Computed values

r2SCAN+SOC run on VCu3 (Pm-3m) finished: net spin moment = 0.83 μ_B/atom
SOGGA11 run on CoC4N2H4I2 (Cmmm, #65) finished: net spin moment = 0.08 μ_B/atom
DFT-HSE06 run on Sc2FeVO6 (scandium iron vanadium oxide) (R3, #146) finished: net spin moment = 0.70 μ_B/atom
DFT (LDA) run on TiTa2CrN4 (titanium tantalum chromium nitride) (R3m, #160) finished: net spin moment = 0.23 μ_B/atom
MS-PBEl run on Co4N (cobalt nitride) (Pm-3m, #221), uniaxial strain ∥ [001]: -2% finished: net spin moment = 1.25 μ_B/atom
DFT-PBEsol run on GdMnRuGe2 (gadolinium manganese ruthenium germanide) (I-4m2, #119), (001) in-plane biaxial strain of +1% finished: net spin moment = 0.87 μ_B/atom
GAM run on BaVH6 (barium vanadium hydride) (R-3, #148) (remark: doubtful) finished: net spin moment = 0.13 μ_B/atom
DFT-HSE06 run on Pt3FeNi4 intermetallic (Pmm2, #25) finished: net spin moment = 1.05 μ_B/atom
SOGGA11 run on A-Gd2O3, (10-10)-plane biaxial strain: +1.5%, cell clamped out of plane finished: net spin moment = 2.80 μ_B/atom
DFT-r2SCAN run on Fe4GaAl5 intermetallic (P4/mmm, #123), AFM, alternating (110) planes finished: net spin moment = 0.00 μ_B/atom
DFT (LDA) run on NbCoNiAl intermetallic (P-43m, #215) (remark: doubtful) finished: net spin moment = 0.22 μ_B/atom
DFT-PBEsol run on Cs2RbFeF6 (cesium rubidium iron fluoride) (I4/m, #87) finished: net spin moment = 0.50 μ_B/atom
DFT-PBEsol run on CrFe5Pt (R3m) finished: net spin moment = 1.47 μ_B/atom
DFT-HSE06 run on ScMnGa intermetallic (P4/nmm, #129) finished: net spin moment = 1.14 μ_B/atom
optB86b-vdW run on Ni7Zn3 intermetallic (C2/m, #12), FM finished: net spin moment = 0.16 μ_B/atom
BEEF-vdW run on UPTe (P4/nmm, #129) finished: net spin moment = 0.69 μ_B/atom [measured: UPTe (I4/mmm): saturation moment per atom 0.4567 μB (5 K, spontaneous moment from easy-axis magnetisation)]